{"formula": "Na2SrCdSb2", "sg": "Pmc21", "xc": "r²SCAN", "bulk modulus B [GPa]": 32}
{"formula": "Sn2GeSeTe2", "sg": "P3m1", "xc": "GGA-PBEsol", "calculated band gap E_g [eV]": 0.19}
{"formula": "rocksalt PbSe", "case": "neutral V(Pb) defect, 32-atom cell, Pb-rich growth conditions", "xc": "LDA", "defect formation energy [eV]": 2.27}
{"formula": "W₂MoSi₆", "sg": "#69", "case": "neutral Mo(Si) defect (next to 3 Mo, 5 Si and 2 W), supercell size: 27 atoms, reference: pure elements", "xc": "GGA-PBEsol", "defect formation energy [eV]": 3.85}
{"formula": "rhombohedral Cr₂S₃", "case": "P(S) defect, 1 in every 18 substituted", "xc": "r²SCAN", "unit-cell parameter a [Å]": 5.957, "length of lattice vector c [Å]": 16.67, "average of the 4 shortest interatomic distances from the doping site [Å]": 2.415, "volume change per atom [%]": -0.442}
{"formula": "MgGeN2", "sg": "R-3m", "experiment": "MgGeN2 (Pna21): band gap = 4.28 eV (film, optical transmittance)", "xc": "r2SCAN0", "calculated largest E_g near the Fermi energy [eV]": 4.590, "calculated HOMO-LUMO gap [eV]": 4.590}
{"formula": "(112̄0)-oriented CdInAlO₄ surface", "sg": "#160", "case": "d_slab = 5.0 Å", "xc": "WC", "remark": "doubtful: it includes the strain energy of another functional's geometry", "surface energy per unit area [J/m^2]": 1.20}
{"formula": "(0001)-oriented Ti₃N₂ surface", "sg": "#167", "case": "d_slab = 9.5 Å", "xc": "r²SCAN", "surface energy per unit area [J/m^2]": 3.08}
{"formula": "(112̄0)-oriented CuInSTe surface", "sg": "#160", "case": "d_slab = 4.2 Å", "xc": "GGA-PBEsol", "ionization potential [eV]": 5.12}
{"formula": "4H-Au", "sg": "P63/mmc", "case": "(0001) surface, 16.8 Å film", "xc": "GGA-PBEsol", "electronic DOS in a window of about ±0.2 eV centered on the Fermi energy [states/eV per atom]": 0.309}
{"formula": "CoCu₂", "sg": "#164", "xc": "revPBE", "electronic DOS in a window of about ±0.2 eV centered on the Fermi energy [states/eV per atom]": 0.770, "average v_F [10⁵ m/s]": 4.075, "DOS spin polarization near E_F [%]": -59.00, "highest spin moment of any atom [μ_B]": 1.665}
{"formula": "Si₅C₄Ge", "sg": "#82", "case": "neutral V(Ge) defect, supercell size: 40 atoms, reference: pure elements", "xc": "r²SCAN", "defect formation energy [eV]": 2.61}